DFT results

We ran GFN1-xTB (tight binding) on ZrSSe (space group P3m1) (-1.2% uniaxial strain along [11-20]) (remark: doubtful: it relaxed to a cell whose proportions differ from the given one's by over 8%) and found that its atomic volume is 22.9 Å^3/atom.
We ran PBE+U on Cr₃YNaO₈ (space group P3m1) and found that its atomic volume is 12.0 Å^3/atom.
When rock-salt VN (space group Fm-3m) is calculated with r2SCAN+SOC, the atomic volume is 8.6 Å^3/atom. In the lab, it shows a volume of 8.82 Å³/atom (293 K, diffraction).
When NbInO₄ (space group Cmmm) is calculated with DFT (PBEsol), the longest In bond length in the first coordination shell is 2.225 Å.
We ran PBE0@PBE on ordered W₀.₅Mo₀.₅S₀.₅Se₁.₅ (space group P3m1) (under biaxial strain of -1% in the (0001) plane) and found that its theoretical smallest direct gap is 2.934 eV.
When ZnTe (space group F4̄3m) (under biaxial strain of +2% in the (001) plane) is calculated with bond-order (force field), the lowest zone-center optical phonon frequency (negative if imaginary) is 234.3 cm^-1.
We ran DFT (PBEsol) on Al₃PAs₂ (space group Imm2) and found that its E_form is -0.48 eV per atom.
We ran PET-OMat-S (machine-learned potential) on Pb2HfTiO6 (space group R3m) (+1% biaxial strain in the (11-20) plane) and found that its strain-induced change in total energy is 1.642 meV/atom and its average in-plane stress (tensile positive) is 1.894 GPa.
We ran DFT-LDA on Ni (space group Fm-3m) and found that its net spin moment is 0.60 μB/atom. When Ni (Fm-3m) is measured, the saturation moment per atom is 0.616 μB (fcc, ground state, T = 0).
When a sheet of WMoS4 (+4% biaxial strain in its plane) is calculated with DFT (PBEsol), the mean distance to the closest neighbouring atom is 2.420 Å, the separation of the outermost nuclei along the surface normal is 3.044 Å, the smallest first-neighbour distance of tungsten is 2.416 Å and the longest W bond length in the first coordination shell is 2.425 Å.
When PtPdNi2Ge4 (space group Pm) (-1.5% uniaxial strain along [010]) is calculated with PET-OMat-S (machine-learned potential), the atomic volume is 15.2 Å^3/atom.
We ran DFT (PBE) on TiNi (space group R3̄m) and found that its E_form is -0.11 eV per atom. As measured, TiNi (B2, Pm-3m) has a formation enthalpy of -68 kJ/mol.
We ran PET-OMAD-S (machine-learned potential) on a 2D form of SnTiSSe₃ (uniaxial Δa/a_0 = +2%, with a the shortest lattice vector) (remark: without LO-TO splitting) and found that its highest-frequency Γ mode without LO–TO splitting is 312 cm^-1.
When a 2D form of Mo₂WNbS₅Se₃ (isotropic in-plane strain of +2%) is calculated with rSCAN (remark: doubtful), the electron work function is 5.84 eV.
When BiTeBr (space group Pnma) is calculated with CHGNet 0.3.0+D3(BJ) (machine-learned potential) (remark: without LO-TO splitting), the highest-frequency Γ mode without LO–TO splitting is 117 cm^-1. In experiments on BiTeBr (ambient-pressure layered phase, BiTeI type, P3m1), the highest zone-centre phonon is 152 cm⁻¹ (single crystal, 300 K, Raman spectroscopy).
When KAsO₂ (space group R3̄m) is calculated with rev-vdW-DF2, the directional harmonic mean hole mass ⟨1/m_h*⟩⁻¹ is 1.957 mₑ.
When ordered LiNb₀.₅Ta₀.₅O₃ (space group R3̄) is calculated with SevenNet-l3i5 (machine-learned potential), the Voigt–Reuss–Hill shear modulus is 85.07 GPa, the Hill Young's modulus E_H is 211.6 GPa, the second-order elastic constant C11 is 244.7 GPa, the second-order elastic constant C12 is 58.94 GPa, the second-order elastic constant C13 is 97.70 GPa and the second-order elastic constant C33 is 244.5 GPa.
We ran r2SCAN+rVV10 on Hf₂LaKO₆ (space group P4/mmm) (remark: doubtful: it includes the strain energy of another functional's geometry) and found that its E_form is -3.70 eV per atom.
We ran DFT (PBEsol) on NaCoZr2F11 (space group C2/m) (+1% uniaxial strain along [010]) (remark: doubtful) and found that its strain-induced change in total energy is 0.520 meV/atom.
We ran DFT (PBEsol) on Ta2AsP (space group P-6m2) (+3% uniaxial strain along [11-20]) and found that its average transverse strain is -0.797 %.
When InGa2As2Sb (space group P3m1) (+4.5% biaxial strain in the (0001) plane, other dimensions held) is calculated with DFT (PBE) (remark: doubtful), the near-Fermi-level density of states (DOS, window half-width ≈ 0.2 eV) is 0.037 states/eV per atom.
When Mo₂NbS₃Se₃ (space group P3m1) is calculated with GFN1-xTB (tight binding) (remark: doubtful: it relaxed to a cell whose proportions differ from the given one's by over 8%), the atomic volume is 18.0 Å^3/atom.
When PbRbI₂Br (space group P4/mmm) is calculated with DFT-LDA, the theoretical smallest direct gap is 1.370 eV.
When LiAlIr4O8 (space group F-43m) is calculated with DFT (PBE), the ρ is 9.742 g/cc, the mean distance to the closest neighbouring atom is 1.972 Å, the cell length a is 8.593 Å and the mean distance between the aluminum site and the 4 closest atoms is 1.853 Å.
When L10 ZnNi (space group P4/mmm) (under biaxial strain of -2.4% in the (001) plane) is calculated with PET-OMAD-S (machine-learned potential), the lowest zone-center optical phonon frequency (negative if imaginary) is 210.7 cm^-1.
When NbTiHf₂N₄ (space group Pmn2₁) (+2% (001) biaxial strain, out-of-plane dimension fixed) is calculated with DFT (PBE), the near-Fermi-level density of states (DOS, window half-width ≈ 0.4 eV) is 0.384 states/eV per atom, the strain-induced change in total energy is 17.22 meV/atom and the average in-plane stress (tensile positive) is 12.26 GPa.
When Al₂Ga₃InN₆ (space group Cm) (under biaxial strain of -1% in the (001) plane) is calculated with mBJ, the theoretical smallest direct gap is 2.729 eV.
We ran DFT-LDA on GeCO₄ (space group F4̄3m) and found that its E_form is -1.22 eV per atom.
We ran DFT (PBEsol) on ordered In₀.₅Ga₀.₅N (space group Cm) (-1% [001] uniaxial strain) and found that its theoretical electronic band gap is 0.46 eV. Measurements on In0.5Ga0.5N (alloy, wurtzite, P63mc) find a band gap of 1.75 eV (film, 295 K, optical absorption).
We ran DFT (PBE) on Ni₂Ir₃Ru (space group P3m1) and found that its near-Fermi-level density of states (DOS, window half-width ≈ 0.2 eV) is 1.278 states/eV per atom.
We ran DFT (PBEsol) on Ni₂Co₂WSi₇ (space group R3m) (under biaxial strain of -1% in the (0001) plane) and found that its cell length a is 3.736 Å, its unit cell dimension c is 38.54 Å, its ρ is 6.584 g/cc, its mean distance to the closest neighbouring atom is 2.304 Å, its smallest first-neighbour distance of tungsten is 2.322 Å and its longest W bond length in the first coordination shell is 2.742 Å.
We ran DFT (r2SCAN) on ScRbO₂ (space group P6₃/mmc) (under biaxial strain of -1.5% in the (0001) plane) and found that its atomic volume is 14.3 Å^3/atom. Experiment gives unstrained ScRbO2 (P63/mmc) a volume of 14.63 Å³/atom (diffraction).